DFT results

Q: What does PET-OMat-S (machine-learned potential) give for monoclinic HfGe<sub>4</sub>SiN<sub>8</sub> [No. 12]?
A: The Voigt–Reuss–Hill shear modulus is 142.8 GPa and the VRH Young's modulus is 346.7 GPa.

Task: estimate the PBE+D3(BJ) result for trigonal Te [P3121] (remark: doubtful).
Answer: Voigt–Reuss–Hill shear modulus 23.92 GPa, VRH Young's modulus 58.85 GPa, stiffness matrix element C11 54.67 GPa, stiffness matrix element C12 12.07 GPa, stiffness matrix element C13 33.34 GPa and stiffness matrix element C33 87.14 GPa
When Te (P3121) is measured, the shear modulus is 16.7 GPa (polycrystal, 298 K), the Young's modulus is 41 GPa, the C11 is 32.8 GPa (trigonal, adiabatic), the C12 is 8.45 GPa (single crystal), the C13 is 25 GPa (single crystal, 295 K, sound velocity) and the C33 is 72.2 GPa (trigonal, adiabatic).

Task: estimate the r2SCAN result for Cs2PtH6 [Fm-3m].
Answer: Voigt–Reuss–Hill shear modulus 5.64 GPa, VRH Young's modulus 14.93 GPa, stiffness matrix element C11 21.14 GPa, stiffness matrix element C12 10.54 GPa and stiffness matrix element C44 5.88 GPa

Task: estimate the PET-OMat-S (machine-learned potential) result for tetragonal Ba<sub>3</sub>Fe<sub>2</sub>O<sub>6</sub> [No. 139].
Answer: Voigt–Reuss–Hill shear modulus 44.99 GPa, VRH Young's modulus 116.0 GPa, stiffness matrix element C11 139.2 GPa, stiffness matrix element C12 94.44 GPa, stiffness matrix element C13 51.62 GPa and stiffness matrix element C33 152.4 GPa

Q: What does PET-OMAD-S (machine-learned potential) give for Mg3ZnO4 [Cmmm]?
A: The Voigt–Reuss–Hill shear modulus is 107.2 GPa, the VRH Young's modulus is 266.1 GPa and the E − E(Pm-3m) is 3.83 meV/atom.

Q: What does MACE-MPA-0 (machine-learned potential) give for MnPtNi6 [P4/mmm]?
A: The Voigt–Reuss–Hill shear modulus is 92.11 GPa, the VRH Young's modulus is 238.9 GPa, the stiffness matrix element C11 is 279.1 GPa, the stiffness matrix element C12 is 159.8 GPa, the stiffness matrix element C13 is 155.7 GPa and the stiffness matrix element C33 is 264.2 GPa.

Q: What does PET-OMat-S (machine-learned potential) give for trigonal VSiC<sub>2</sub> [No. 156]?
A: The Voigt–Reuss–Hill shear modulus is 81.68 GPa, the VRH Young's modulus is 215.5 GPa, the stiffness matrix element C11 is 344.4 GPa, the stiffness matrix element C12 is 113.8 GPa, the stiffness matrix element C13 is 127.7 GPa and the stiffness matrix element C33 is 363.4 GPa.

Task: estimate the PET-OMat-S (machine-learned potential) result for β-CoAl.
Answer: Voigt–Reuss–Hill shear modulus 101.8 GPa, VRH Young's modulus 256.0 GPa, stiffness matrix element C11 260.2 GPa, stiffness matrix element C12 133.9 GPa, stiffness matrix element C44 140.2 GPa and Hill-averaged Poisson ratio 0.258
Experimentally, it has a Young's modulus of 294 GPa (B2).

Task: estimate the PBEsol result for cubic Rb<sub>2</sub>PbCl<sub>6</sub> [No. 225].
Answer: Voigt–Reuss–Hill shear modulus 6.50 GPa, VRH Young's modulus 16.71 GPa, stiffness matrix element C11 19.11 GPa, stiffness matrix element C12 9.97 GPa and stiffness matrix element C44 8.23 GPa

Q: What does PET-MAD-S 1.6 (machine-learned potential) give for rhombohedral ordered AlAs<sub>0.5</sub>Sb<sub>0.5</sub> [No. 160]?
A: The Voigt–Reuss–Hill shear modulus is 31.90 GPa, the VRH Young's modulus is 80.77 GPa, the stiffness matrix element C11 is 103.2 GPa, the stiffness matrix element C12 is 35.40 GPa, the stiffness matrix element C13 is 30.75 GPa and the stiffness matrix element C33 is 118.0 GPa.

Task: estimate the PET-OMat-S (machine-learned potential) result for hexagonal CrFeGe [No. 189] (remark: doubtful: it relaxed to a cell whose proportions differ from the given one's by over 8%).
Answer: Voigt–Reuss–Hill shear modulus 67.36 GPa, VRH Young's modulus 169.1 GPa, stiffness matrix element C11 207.8 GPa, stiffness matrix element C12 49.75 GPa, stiffness matrix element C13 93.20 GPa and stiffness matrix element C33 149.0 GPa

Q: What does CHGNet 0.3.0 (machine-learned potential) give for tetragonal CrN [No. 139]?
A: The Voigt–Reuss–Hill shear modulus is 40.21 GPa, the VRH Young's modulus is 111.2 GPa, the Hill-averaged Poisson ratio is 0.383, the longitudinal sound velocity v<sub>l</sub> (polycrystalline) is 5.899 km s⁻¹, the polycrystalline transverse sound velocity is 2.570 km s⁻¹ and the θ<sub>D</sub> from elastic constants is 415.4 K.
Measurements on CrN (B1-NaCl, Fm-3m) find a Young's modulus of 400 GPa. Measurements on CrN (Fm-3m) find a Poisson's ratio of 0.22 (film).

Task: estimate the PBE result for c-BAs.
Answer: Voigt–Reuss–Hill shear modulus 125.0 GPa, VRH Young's modulus 285.0 GPa, stiffness matrix element C11 266.6 GPa, stiffness matrix element C12 64.49 GPa and stiffness matrix element C44 144.1 GPa
Experiment gives BAs (F-43m) a shear modulus of 128 GPa (zincblende, single crystal, averaged), a Young's modulus of 388 GPa (cubic, single crystal), a C11 of 291 GPa (single crystal, 295 K, picosecond interferometry), a C12 of 79.5 GPa (cubic, single crystal, 298 K) and a C44 of 149 GPa (cubic, single crystal, 298 K).

Task: estimate the SevenNet-l3i5 (machine-learned potential) result for tetragonal RuIrCuAl [No. 99].
Answer: Voigt–Reuss–Hill shear modulus 63.63 GPa, VRH Young's modulus 173.6 GPa, stiffness matrix element C11 261.0 GPa, stiffness matrix element C12 166.7 GPa, stiffness matrix element C13 203.6 GPa and stiffness matrix element C33 246.6 GPa

Q: What does r2SCAN+D3(BJ) give for CuPt-ordered In<sub>0.5</sub>Ga<sub>0.5</sub>Sb (remark: doubtful)?
A: The Voigt–Reuss–Hill shear modulus is 26.55 GPa, the VRH Young's modulus is 67.53 GPa, the Hill-averaged Poisson ratio is 0.272, the Vickers hardness H<sub>V</sub> from an empirical formula is 4.010 GPa, the longitudinal sound velocity v<sub>l</sub> (polycrystalline) is 3.875 km s⁻¹ and the polycrystalline transverse sound velocity is 2.170 km s⁻¹.

Task: estimate the rigid-ion Morse (force field) result for orthorhombic Ba<sub>3</sub>SnTi<sub>2</sub>O<sub>9</sub> [No. 65].
Answer: Voigt–Reuss–Hill shear modulus 89.31 GPa, VRH Young's modulus 225.8 GPa, Hill-averaged Poisson ratio 0.264, longitudinal sound velocity v<sub>l</sub> (polycrystalline) 6.572 km s⁻¹, polycrystalline transverse sound velocity 3.721 km s⁻¹ and θ<sub>D</sub> from elastic constants 521.0 K

Q: What does PET-OMAD-S (machine-learned potential) give for InTe [Immm]?
A: The Voigt–Reuss–Hill shear modulus is 21.34 GPa, the VRH Young's modulus is 55.68 GPa, the maximum zone-centre vibrational frequency of the computational cell is 167.6 cm^-1, the Hill-averaged Poisson ratio is 0.304, the longitudinal sound velocity v<sub>l</sub> (polycrystalline) is 3.305 km s⁻¹ and the polycrystalline transverse sound velocity is 1.752 km s⁻¹.

Q: What does PBEsol give for orthorhombic InGa<sub>2</sub>Sb<sub>3</sub> [No. 44] (at 1 GPa) (remark: doubtful)?
A: The Voigt–Reuss–Hill shear modulus is 25.47 GPa, the VRH Young's modulus is 65.78 GPa, the Hill-averaged Poisson ratio is 0.291, the longitudinal sound velocity v<sub>l</sub> (polycrystalline) is 3.881 km s⁻¹, the polycrystalline transverse sound velocity is 2.107 km s⁻¹ and the θ<sub>D</sub> from elastic constants is 225.5 K.

Task: estimate the SevenNet-0 (machine-learned potential) result for orthorhombic KLiTa<sub>2</sub>O<sub>6</sub> [No. 65].
Answer: Voigt–Reuss–Hill shear modulus 96.92 GPa, VRH Young's modulus 235.0 GPa, Hill-averaged Poisson ratio 0.212, longitudinal sound velocity v<sub>l</sub> (polycrystalline) 6.348 km s⁻¹, polycrystalline transverse sound velocity 3.835 km s⁻¹ and θ<sub>D</sub> from elastic constants 541.0 K

Q: What does PET-OMat-S (machine-learned potential) give for orthorhombic TaNb<sub>2</sub>C<sub>3</sub> [No. 38]?
A: The Voigt–Reuss–Hill shear modulus is 92.42 GPa and the VRH Young's modulus is 248.6 GPa.

Q: What does PET-OMat-S (machine-learned potential) give for monoclinic Ga<sub>3</sub>V<sub>3</sub>N<sub>8</sub> [No. 6]?
A: The Voigt–Reuss–Hill shear modulus is 45.14 GPa, the VRH Young's modulus is 121.4 GPa, the Hill-averaged Poisson ratio is 0.344, the longitudinal sound velocity v<sub>l</sub> (polycrystalline) is 6.604 km s⁻¹, the polycrystalline transverse sound velocity is 3.217 km s⁻¹ and the θ<sub>D</sub> from elastic constants is 458.9 K.

Task: estimate the PET-OMAD-S (machine-learned potential) result for Ge5SiN8 [I-4].
Answer: Voigt–Reuss–Hill shear modulus 102.1 GPa, VRH Young's modulus 261.6 GPa, stiffness matrix element C11 275.1 GPa, stiffness matrix element C12 159.3 GPa, stiffness matrix element C13 161.9 GPa and stiffness matrix element C33 276.8 GPa

Task: estimate the PET-MAD-S 1.6 (machine-learned potential) result for Hf3Ti4N7 [R-3m].
Answer: Voigt–Reuss–Hill shear modulus 144.6 GPa, VRH Young's modulus 362.6 GPa, stiffness matrix element C11 423.1 GPa, stiffness matrix element C12 135.1 GPa, stiffness matrix element C13 174.2 GPa and stiffness matrix element C33 391.3 GPa

Q: What does SevenNet-l3i5 (machine-learned potential) give for Li2VNbS6 [R-3]?
A: The Voigt–Reuss–Hill shear modulus is 30.41 GPa, the VRH Young's modulus is 77.55 GPa, the stiffness matrix element C11 is 84.60 GPa, the stiffness matrix element C12 is 28.78 GPa, the stiffness matrix element C13 is 48.64 GPa and the stiffness matrix element C33 is 110.8 GPa.